Calculated properties

Formula	Symmetry	System	experiment	Method	Remark	Result
Zn₂Ni₅Si(310) surface	Cmmm	NM calculation	-	r2SCAN	-	electron work function 4.45 eV
W₂Ba₂N₅(111) surface	C2/m	-	-	r2SCAN+rVV10	-	ionization potential (semilocal DFT) 2.67 eV; electron affinity at the semilocal level 2.50 eV
Ga₂₄In₇BiO₄₈	Cm	-	-	B3LYP	-	calculated bandgap 2.71 eV
Bi₂Se₃O₁₀	C2/c	Te_Bi center	-	the study of a defect (r2SCAN, against HSE06's band edges)	-	defect formation energy E_f (EF at midgap, most favorable chemical potentials) 0.46 eV
ZrHf₅N₃	C2/m	-	-	HSE06	-	calculated bandgap 0.00 eV
famatinite Cu₃SbS₄(110) surface	-	-	-	r2SCAN	-	surface formation energy 0.34 J/m^2
W₄Ta₃	I4/mmm	-	-	RPBE	-	energy of hydrogen adsorption with the revised Perdew–Burke–Ernzerhof (RPBE) functional -0.79 eV; ΔE(*H) − ΔE(*OH) (GGA-RPBE) 0.59 eV
half-Heusler TiNiSn	F-43m	-	-	HSE06	-	calculated bandgap 0.60 eV
SnCdAg₂S₄	Pm	Mgᵢ center	-	the study of a defect (r2SCAN+rVV10, against HSE06's band edges)	-	defect formation energy E_f (EF at midgap, most favorable chemical potentials) 1.09 eV; energy to form the interstitial from its elemental reservoir at a mid-gap Fermi level -2.11 eV
MgO	Fm-3m	-	bulk modulus = 161.6 GPa (rocksalt, single crystal, ultrasonic resonance)	r2SCAN	-	incompressibility 167 GPa
Fe₂Mn	Cmcm	-	-	r2SCAN	-	formation energy from the elements 0.10 eV/atom
K2CoCr4O14·2H2O	P-1	-	-	r2SCAN+rVV10	the magnetic order is undecided	magnetic moment per atom 0.11 μB per atom
SnBi₂Se₄	R-3m	-	-	vdW-DF3-opt2	-	magnetic moment per atom 0.00 μB per atom
Ga₂Ca₂GeO₇	Cmm2	-	-	r2SCAN	-	formation energy from the elements -2.46 eV/atom
BaAu2P4	Fddd	-	-	r2SCAN	-	incompressibility 46 GPa
Pd₃IrLa₂Ge₄(103) surface	P4mm	-	-	r2SCAN	-	surface formation energy 1.22 J/m^2
rocksalt calcium telluride	-	-	optical gap = 4.1 eV	HSE06	-	calculated minimum direct band gap 3.54 eV; calculated SOC-corrected band gap 2.03 eV
MoSi35C36	P3m1	-	-	r2SCAN	-	calculated bandgap 1.43 eV
Pd₈Te(100) surface	I4/mmm	-	-	r2SCAN	-	surface formation energy 1.35 J/m^2
SrBiSbO6	P312	-	-	an optimally tuned hybrid (PBE-based, with a spin-orbit correction)	-	offset of the lowest direct gap above the band gap, calculated with the optimally tuned hybrid 0.14 eV
La₂C₃N₆	C2/m	-	-	DD-r2SCANH with spin-orbit coupling	-	DD-r²SCANH Eg(min. direct) − Eg(fundamental) 0.04 eV
Pr2MgPd2	P4/mbm	-	-	r2SCAN	-	mean atomic volume 24.4 Å^3/atom
ScHf2N3	P-3m1	interstitial B	-	r2SCAN	with one N atom pushed out of its site	interstitial boron binding energy -3.38 eV; lattice volume expansion due to a single boron interstitial 14.3 Å3
Sc₄C₃	I-43d	-	-	the study of doping limits (r2SCAN+rVV10, against HSE06's band edges)	-	n-type doping limit below the conduction band minimum -0.33 eV; p-type Fermi-level pinning energy above the valence-band maximum -0.50 eV; larger of the n-type and p-type doping limits -0.33 eV